DFT results

LDA gives Lu3ScSb4 (Pm-3m) (+3% uniaxial deformation along [111]) a uniaxial normal stress (compression negative) of 1.795 GPa. SevenNet-l3i5 (machine-learned potential) predicts that Rb2LaBiS4 (P2/m) (remark: without LO-TO splitting) has a maximum zone-center phonon frequency (no LO-TO splitting) of 242 1/cm. mBJ gives LiSr2AuO4 (P4/mmm) (biaxial ε∥ = +2%, (001) plane) an effective mass of electrons of 1.33 m_e. PBEsol predicts that scheelite lutetium niobate (I4_1/a) has a mh* (harmonic average over directions) of 1.918 m_e. MACE-MPA-0 (machine-learned potential) predicts that Mg3Y2Co2 (C2/m) has a Hill shear modulus of 24.50 GPa, a Hill Young's modulus EH of 63.86 GPa, a ν_VRH of 0.303, a longitudinal wave speed cL in a polycrystal of 4.563 km/s, an aggregate shear-wave velocity VS of 2.424 km/s and a θD from elastic constants of 292.4 K. HSE06 gives Mg2LaTaO6 (R3) a heat of formation of -3.10 eV/atom. PBE0 predicts that SrCrO2 (P4/mmm) (+2% biaxial strain in the (100) plane) has a magnetization M of 0.00 Bohr magnetons per atom. N12 gives Ca4Hf3O10 (I4/mmm) a mh* (harmonic average over directions) of 1.426 m_e. PBEsol gives rock-salt nickel(II) oxide (ferromagnetic (001) sheets with alternating magnetization) a DOS within ~0.4 eV of EF of 0.956 states/eV per atom, a largest on-site spin moment of 0.000 Bohr magnetons and an energy with respect to the ferromagnetically initialized state of 11.54 meV per Ni atom. In the lab, NiO (rock salt, Fm-3m) shows an ordered moment of 2 μB (for Ni). HSE06 gives Mg3Zn3Se5Te (P3m1) an effective mass of electrons of 0.17 m_e. r2SCAN+rVV10 predicts that W2TiMoS8 (P3m1) (biaxial ε∥ = +0.8%, (0001) plane) has a strain perpendicular to the (0001) plane of -0.290 %. r2SCAN predicts that ordered Zn0.5Hg0.5S0.5Se0.5 (P3m1) (remark: without LO-TO splitting) has a maximum zone-center phonon frequency (no LO-TO splitting) of 297 1/cm. PBEsol predicts that V8Ni (I4/mmm) (remark: without LO-TO splitting) has a maximum zone-center phonon frequency (no LO-TO splitting) of 312 1/cm. BLYP predicts that La2Pd (Pnma) (remark: doubtful: it includes the strain energy of another functional's geometry) has a heat of formation of -0.58 eV/atom. SCAN+rVV10 predicts that RuNi2Pt2Pd (P4/mmm) has a DOS within ~0.2 eV of EF of 1.050 states/eV per atom, a spin polarization near the Fermi level of -46.18 % and a largest on-site spin moment of 0.910 Bohr magnetons. HSE06+D3(BJ) gives TaPtSe3Te (Cm) a calculated bandgap of 0.00 eV. HSE06 predicts that PbZn4Te5 (I-4m2) has a calculated lowest direct bandgap of 1.957 eV. LDA (VWN) gives Cu3N (Pm-3m) (remark: doubtful: the gap is so narrow that the bands may be crossed or inverted) a calculated lowest direct bandgap of 0.669 eV. Measurements on Cu3N (cubic anti-ReO3, Pm-3m) find a smallest direct gap of 1.68 eV (film, 300 K, FTIR transmission and reflection). GFN1-xTB (tight binding) gives ordered AlP0.2As0.6Sb0.2 (Imm2) (Imm2 chemical order, 40% hetero-pairs) an E_rel (reference: Imm2 ordering, 20% unlike pairs) of 8.859 meV per atom. PBEsol predicts that barium aluminum niobate (Fm-3m) (remark: doubtful) has an effective mass of electrons of 0.96 m_e. r2SCAN gives Sr2AgSn (P2_1/m) a ρ_calc of 4.960 g/cc, a mean distance to the closest neighbouring atom of 3.119 angstrom, a unit-cell edge length a of 6.415 angstrom, a b lattice parameter of 4.913 angstrom, a c-axis lattice parameter of 9.110 angstrom and a β (conventional cell) of 110.5 °. r2SCAN+D3(BJ) gives C7H8Se (P21) a cell volume per atom of 10.6 A^3/atom. HLE17 gives spinel cadmium aluminate (Fd-3m) (at p = 4 GPa) a calculated bandgap of 4.02 eV. LDA predicts that monosilane (I-43m) has a ν_VRH of 0.309.